Simulation summary

- MgLaNO (P4/mmm): RPA@r2SCAN ΔEf -1.8 eV per atom
- BaSrScAsO6 (F-43m): GW (G₀W₀@r2SCAN) calculated VBM–CBM gap 5.6 eV
- CdI2-type VTe2, under biaxial strain of -3% in the (0001) plane: HSE12s largest local spin magnetic moment μ_spin 1.961 μ_B
- tetragonal MnPtO4 (manganese platinum oxide) (I41md): AM05 density of electronic states g(E) within roughly 0.4 eV on either side of the Fermi level 0.408 states/eV per atom, largest local spin magnetic moment μ_spin 2.405 μ_B
- monoclinic In2Ga4TeS3Se2 (Cm): HSE06+D3(BJ) calculated VBM–CBM gap 2.0 eV
- K2SeCl4 (I4/mmm): vdW-DF2 (remark: doubtful) direction-averaged hole mass mh (harmonic mean) 5.334 m_0
- tetragonal Au5InSb (gold indium antimonide) (P4/mmm): optB86b-vdW density of electronic states g(E) within roughly 0.2 eV on either side of the Fermi level 0.328 states/eV per atom
- rhombohedral KBrCl2 (R-3m), strained +4.5% in shear between [1-100] and [0001]: GGA-PBEsol energy relative to the unstrained structure 0.074 meV per atom, shear stress 0.014 GPa
- cubic intermetallic RuPdGa2 (Fm-3m): SCAN mean atomic volume 14 Å³/atom
- chalcopyrite CuGaTe2, +1% [100] uniaxial strain: GGA-PBEsol energy relative to the unstrained structure 0.396 meV per atom, uniaxial stress σ (positive in tension) 0.479 GPa
- trigonal Cs2KAt3 (P-3m1): DFT-LDA mean atomic volume 51 Å³/atom
- orthorhombic K2VBr3F (Immm), at the lattice parameters of K2VCl3F: MS1 net magnetic moment μ 0.4 μB/atom
- Y2InGaN4 (Amm2): GGA-PBEsol mean atomic volume 16 Å³/atom
- hexagonal V4ZnAlC2 (vanadium zinc aluminum carbide) (P-6m2), at the lattice parameters of V4AuAlC2: GGA-PBEsol intrinsic resistivity at 300 K 43 micro-ohm cm
- orthorhombic intermetallic RePd2 (Cmcm), at the lattice parameters of ReNi2: r²SCAN average nearest-neighbor distance ⟨dNN⟩ 2.526 Å, mean Pd-site bond distance (CN = 12) 2.554 Å
- monoclinic Ba2YZrO6 (barium yttrium zirconium oxide) (C2/m), under biaxial strain of +2.4% in the (001) plane: GAM mean atomic volume 17 Å³/atom
- cubic Cu3AsS4 (P-43m), under biaxial strain of +1.6% in the (001) plane: GGA-PBEsol mean atomic volume 18 Å³/atom; vs lab value: unstrained Cu3AsS4 (Pmn21): volume 18.27 Å³/atom (diffraction)
- tetragonal intermetallic Ti4Ru3In (P4/mmm): GGA-PBEsol (remark: without LO-TO splitting) highest optical phonon frequency at Γ 329 1/cm
- AlBP2 (P3m1), +1.5% uniaxial strain along [1-100], other dimensions held: HSE calculated VBM–CBM gap 1.2 eV
- trigonal CsAu3Se2 (cesium gold selenide) (P-3m1): rMS-RPBEl calculated VBM–CBM gap 2.8 eV
- monoclinic WTi2O6 (tungsten titanium oxide) (C2): PBEsol+SOC largest local spin magnetic moment μ_spin 0.475 μ_B, maximum absolute local orbital moment 0.048 μ_B
- ε-InSe, +1.6% [0001] uniaxial strain: PET-OMAD-S+D3(BJ) (machine-learned potential) (remark: without LO-TO splitting) highest optical phonon frequency at Γ 229 1/cm; vs lab value: unstrained InSe (P-6m2): highest zone-centre phonon 226 cm⁻¹ (Raman scattering)
- monoclinic K2AsBr5 (C2): rMS-RPBEl calculated VBM–CBM gap 2.6 eV
- tetragonal K3NbO4 (potassium niobium oxide) (I4/mmm): optB88-vdW lowest optical phonon frequency at Γ (imaginary shown as negative) -499.4 1/cm